compound; space group; case; theory; remark; result; experiment
TaNb6; I4/mmm; -; r²SCAN; -; "density of states within about 0.2 eV of the Fermi level 1.473 states/eV per atom; shear modulus (Hill average) 30.97 GPa; Young's modulus (Hill average) 87.83 GPa; elastic constant C11 256.6 GPa; elastic constant C12 138.3 GPa; elastic constant C13 140.0 GPa"; -
MnPd8; I4/mmm, No. 139; ferromagnetic (001) planes stacked antiferromagnetically; GGA-PBEsol; doubtful; energy relative to the ferromagnetic start -37.99 meV per Mn atom; -
In3BN4; Imm2, No. 44; -; PET-OMat-S (machine-learned potential); without LO-TO splitting; top optical phonon 1426 cm⁻¹; -
CuPbH6; R-3m, No. 166; -; GGA-PBEsol; -; density of states within about 0.2 eV of the Fermi level 0.139 states/eV per atom; -
Nb6Au7; R-3m, No. 166; -; vdW-DF2; -; density of states within about 0.4 eV of the Fermi level 1.050 states/eV per atom; -
Fe2NiSi; P4/mmm; -; MS1; -; net moment 1.08 μB per atom; Fe2NiSi (inverse Heusler, Hg2CuTi type, F-43m): saturation moment per atom 1.025 μB (SQUID magnetometry)
CaAu4P2; R-3m, No. 166; -; r²SCAN; -; energy of formation -0.28 eV per atom; -
MgSnH6; R-3, No. 148; -; r²SCAN; -; "hole mass (harmonic mean over directions) 1.723 m_e; shear modulus (Hill average) 25.54 GPa; Young's modulus (Hill average) 55.64 GPa; elastic constant C11 49.05 GPa; elastic constant C12 -5.52 GPa"; -
NaBaAgSnS4; I-4, No. 82; -; GGA-PBEsol; -; volume 24.9 Å³ per atom; -
ScAg5; C2/m, No. 12; -; HISS+SOC; -; volume 18.3 Å³ per atom; -
BaMnSb; P4/nmm; -; GGA-PBEsol; "not the ground state; doubtful"; magnetocrystalline anisotropy (positive for an easy axis) 0.103 meV/atom; -
NiZrO3; R-3, No. 148; cell parameters taken from NiTiO3; r²SCAN; -; largest spin moment on one atom 1.639 μB; -
MnNi6Cu; P4/mmm, No. 123; -; DFT-LDA; -; net moment 0.70 μB per atom; -
Co4SSe3; Pmn21; -; DFT-LDA; -; density of states within about 0.4 eV of the Fermi level 0.751 states/eV per atom; -
GaTaO4; Pnc2, No. 30; -; GGA-PBEsol; -; volume 10.7 Å³ per atom; -
Nb3Al2Mo4; P-3m1, No. 164; -; vdW-DF; -; density of states within about 0.2 eV of the Fermi level 0.652 states/eV per atom; -
Mg2Al2MnS6; C2/m, No. 12; -; BEEF-vdW; -; energy of formation -1.15 eV per atom; -
Mg2Cd2SSe3; P3m1, No. 156; -; HSE12; -; calculated smallest direct gap 2.593 eV; -
Al5SiS4; I4/m; at 12 GPa; GGA-PBEsol; -; volume 15.0 Å³ per atom; -
Cd2Hg2S2SeTe; Amm2, No. 38; -; WC; -; calculated band gap 0.00 eV; -
UNi2In; Fm-3m; +2.4% biaxial strain in the (001) plane; r²SCAN; -; volume 17.0 Å³ per atom; -
LaCoAl6; P4/mmm, No. 123; cell parameters taken from LaCoGa6; HSE03; -; calculated band gap 0.00 eV; -
Ru6Al5Pb; Cmmm, No. 65; -; GGA-PBEsol; -; energy of formation -0.39 eV per atom; -
C4H6N2S2Sn; Pmmn, No. 59; -; rVV10; -; volume 13.7 Å³ per atom; volume 13.92 Å³/atom (174 K, diffraction)